Calculated properties

We ran r²SCAN on In1 Mo3 (Cmmm) (lattice parameters set to Nb3In values) and found that its electronic density of states near the Fermi level (within about 0.2 eV) is 0.695 states/eV per atom, its mean Fermi velocity ⟨vF⟩ is 4.683 10⁵ m/s, its orientationally averaged unscreened plasma frequency is 5.190 eV and its product of resistivity and electron mean free path, averaged over directions is 10.13 10⁻¹⁶ Ω m². We ran rVV10 on B2 Y3 (R-3m) and found that its electronic density of states near the Fermi level (within about 0.2 eV) is 1.147 states/eV per atom. We ran r2SCAN+SOC on Mo2 W5 (R-3m) (lattice parameters set to Ti2W5 values) and found that its electronic density of states near the Fermi level (within about 0.2 eV) is 0.421 states/eV per atom. When Ba2 F2 Hg1 Te2 (P-4m2) is calculated with LDA, the average volume per atom is 26.4 Å³ per atom. When Cd1 Ti2 (I4/mmm) (lattice parameters set to Ti2Ir values) is calculated with LDA+SOC, the electronic density of states near the Fermi level (within about 0.2 eV) is 1.014 states/eV per atom and the mean Fermi velocity ⟨vF⟩ is 2.778 10⁵ m/s. When Tl2MoO2S2 (C2/c) (on the lattice of K2MoO2S2) is calculated with GGA-PBEsol, the lowest zone-center optical phonon frequency (negative if imaginary) is 18.09 cm⁻¹. When Ba1 Mg1 O2 (P4/nmm) (under 12 GPa) is calculated with HSE06, the average volume per atom is 13.6 Å³ per atom. When Fe2IrZn (P4/mmm) is calculated with r²SCAN, the lattice constant a is 3.664 Å, the c-axis lattice parameter is 3.873 Å, the crystal density is 11.80 g cm⁻³ and the mean nearest-neighbour (NN) spacing is 2.591 Å. We ran SOGGA11 on Na2 O4 Si1 Sr1 (I-42m) (remark: doubtful: it relaxed to a cell whose proportions differ from the given one's by over 8%) and found that its K0 is 47 GPa. When S4 Sn1 Zr1 (Cm) is calculated with HISS, the computed VBM–CBM gap is 2.22 eV. We ran r²SCAN on Al3PAsSb (Imm2) (remark: doubtful) and found that its electron effective mass is 0.34 m₀. We ran r²SCAN on Hf4 Pd1 (I4/mmm) (remark: without LO-TO splitting) and found that its maximum zone-center phonon frequency (no LO-TO splitting) is 144 cm⁻¹. We ran r2SCAN+SOC on Mo1 Ta5 (Cmmm) and found that its average volume per atom is 17.6 Å³ per atom. When BaGa2B2O7 (R32) is calculated with r²SCAN, the mean high-frequency relative permittivity is 2.563, the direction-averaged n(0) is 1.601 and the birefringence Δn (ne − no) is -0.038. We ran r²SCAN on ScRhNiHg (F-43m) (remark: without LO-TO splitting) and found that its maximum zone-center phonon frequency (no LO-TO splitting) is 213 cm⁻¹. We ran r²SCAN on La5 Rh2 Sc1 Zn4 (I4mm) and found that its formation energy from the elements is -0.44 eV atom⁻¹. We ran HSE06+D3(BJ) on Hf1 S6 Ti1 Zr1 (Cm) (uniaxial strain ε = -2.4% along [010]) and found that its computed VBM–CBM gap is 1.14 eV. When As1 Ca1 Mg1 N3 (P2_1) is calculated with r²SCAN, the static dielectric constant ε0 is 10.0. We ran GGA-PBEsol on CuMoO4-III (P-1) (biaxially strained by -1.5% in the (010) plane) (remark: not the ground state) and found that its lowest zone-center optical phonon frequency (negative if imaginary) is 101.5 cm⁻¹. We ran GGA-PBEsol on Pb1 Se5 Sn4 (R-3m) and found that its elastic tensor component C44 is 50.67 GPa, its VRH Poisson's ratio is 0.259, its longitudinal acoustic velocity (polycrystalline average) is 3.823 km s⁻¹, its transverse elastic wave velocity in the polycrystal is 2.182 km s⁻¹ and its elastic Debye temperature θD is 241.5 K. When Al1 Fe2 Ta1 (Fm-3m) (lattice parameters set to VFe2Al values) is calculated with WC, the computed Eg^dir is 0.312 eV. We ran r²SCAN on Ta2GaC MAX phase (P6_3/mmc) (biaxially strained by -2.4% in the (0001) plane) (remark: without LO-TO splitting) and found that its maximum zone-center phonon frequency (no LO-TO splitting) is 689 cm⁻¹. We ran EV93 on Au1 Cs1 Se1 Te2 (C2/c) (remark: doubtful) and found that its mean high-frequency relative permittivity is 8.117 and its direction-averaged n(0) is 2.849. We ran GGA-PBEsol on Br4 Cs1 O1 V1 (C2) and found that its average volume per atom is 30.6 Å³ per atom. When HfSiO4 (I41/amd) at ambient pressure is measured, the volume is 10.73 Å³/atom (diffraction). We ran GGA-PBEsol on zircon-type HfSiO4 (under 20 GPa) and found that its average volume per atom is 9.9 Å³ per atom. We ran PET-OMat-S (machine-learned potential) on C1 Hf2 N3 Ta2 (P4mm) and found that its polycrystalline shear modulus in the Voigt-Reuss-Hill approximation is 132.2 GPa, its isotropic Young's modulus in the Voigt–Reuss–Hill (VRH) scheme is 341.4 GPa, its elastic tensor component C11 is 462.2 GPa, its elastic tensor component C12 is 271.3 GPa, its elastic tensor component C13 is 120.2 GPa and its elastic tensor component C33 is 512.1 GPa. When In4AlAs5 (R3m) is calculated with r²SCAN, the electron effective mass is 0.03 m₀. When unstrained SnTe (rock salt, Fm-3m) is measured, the zone-centre TO phonon is 3.2 meV, or 25.8 cm⁻¹ (4 K). We ran PET-MAD-S 1.6 (machine-learned potential) on rock-salt SnTe (Fm-3m) (-2.25% [001] uniaxial strain, lateral dimensions fixed) (remark: without LO-TO splitting) and found that its maximum zone-center phonon frequency (no LO-TO splitting) is 46 cm⁻¹. We ran GGA-PBEsol on Lu1 Pd2 Sb2 Zr1 (P-3m1) and found that its elastic tensor component C33 is 111.9 GPa, its elastic tensor component C44 is 38.31 GPa, its VRH Poisson's ratio is 0.340, its longitudinal acoustic velocity (polycrystalline average) is 4.004 km s⁻¹, its transverse elastic wave velocity in the polycrystal is 1.972 km s⁻¹ and its elastic Debye temperature θD is 243.4 K. We ran r2SCAN+rVV10+SOC on Hf3 S1 Se9 Zr2 (P3m1) and found that its formation energy from the elements is -1.59 eV atom⁻¹. In experiments on unstrained Sr1 Te1 (Fm-3m), the smallest direct gap is 3.6 eV (optical spectroscopy). We ran evGW0@r2SCAN on Sr1 Te1 (P6_3/mmc) (uniaxial strain ε = +2.4% along [11-20]) and found that its computed Eg^dir is 3.620 eV. When Al1 As4 B3 (R3m) (under 16 GPa) is calculated with TPSS, the electronic density of states near the Fermi level (within about 0.2 eV) is 0.106 states/eV per atom.